DFT results

Compound	Symmetry	Case	Functional	Remark	Result	measured
Na2SiSe3	C2/m, No. 12	-	hybrid DFT (HSE06)	-	computed band gap E_g 3.45 eV	-
Al7CrO10(OH)4	P2_1, No. 4	-	r²SCAN+U	-	ρ_calc 3.88 g/cm^3; energy above the convex hull of competing phases 24 meV/atom	-
belloite (Cu(OH)Cl)	-	-	r²SCAN+rVV10	-	degree of spin polarisation of a current flowing in the best direction 0.0 %; maximal altermagnetic spin-splitting energy 0.00 eV; average altermagnetic spin splitting 0.000 eV; energy by which the lowest altermagnetic ordering is favored over its best non-AM competitor -2.1 meV per magnetic atom	-
LiMn3O6	P2/m, No. 10	-	r²SCAN+U	-	formation enthalpy -1.94 eV/atom	-
CrWO3	R32, No. 155	-	r²SCAN+U	-	maximum on-site magnetic moment 2.46 Bohr magnetons; volume magnetization μ_0M 0.00 T; E(lowest non-FM order) − E(FM) -213.6 meV per magnetic atom	-
Na2NiFe2O5	P2_1/m, No. 11	double counting: following, kelvin: 600	PBEsol+DMFT at 600 K, paramagnetic	-	DMFT-calculated electronic gap of the paramagnet 4.2 eV; largest screened local moment along one axis from paramagnetic DMFT 4.7 Bohr magnetons; largest equal-time local moment along one axis in DMFT 4.77 Bohr magnetons	-
brownmillerite tetracalcium aluminoferrite	-	-	DFT (r2SCAN)	-	ρ_calc 3.74 g/cm^3; energy above the convex hull of competing phases 6 meV/atom; E_coh 5.82 eV/atom	density = 3.77 g/cm³ (celite, 298 K)
Pt2InPb2	P63/mmc	-	DFT (r2SCAN)	-	rigidity modulus 27 GPa; modulus of elasticity 74 GPa	-
Cs6FeCrS6	Cm, No. 8	-	DFT (r2SCAN)	the magnetic order is undecided	maximum on-site magnetic moment 3.48 Bohr magnetons; volume magnetization μ_0M 0.00 T; E(lowest non-FM order) − E(FM) -129 meV per magnetic atom	-
KSb5O12	R3m	-	DFT (r2SCAN)	-	computed E_g^dir 2.68 eV	-
Li3LaAs2	P-3m1, No. 164	-	hybrid DFT (HSE06)	-	computed E_g^dir 1.38 eV	-
BaAu2H8	I4/mmm, No. 139	-	DFT (r2SCAN)	-	computed band gap E_g 1.58 eV	-
Fe3GaN	R-3m, No. 166	-	DFT (r2SCAN)	-	maximum on-site magnetic moment 2.22 Bohr magnetons; volume magnetization μ_0M 0.00 T; absolute value of the spin polarization at E_F 0.0 %; E(lowest non-FM order) − E(FM) -14 meV per magnetic atom	-
TlAlSiTe4	I222, No. 23	-	r²SCAN+rVV10	-	formation enthalpy -0.35 eV/atom	-
monoclinic Ni4B3	-	-	DFT (r2SCAN)	-	volume 8.3 Å^3/atom	volume = 8.52 Å³/atom (diffraction)
MgNi2B2	I4/mmm, No. 139	-	DFT (r2SCAN)	-	volume 9.8 Å^3/atom	-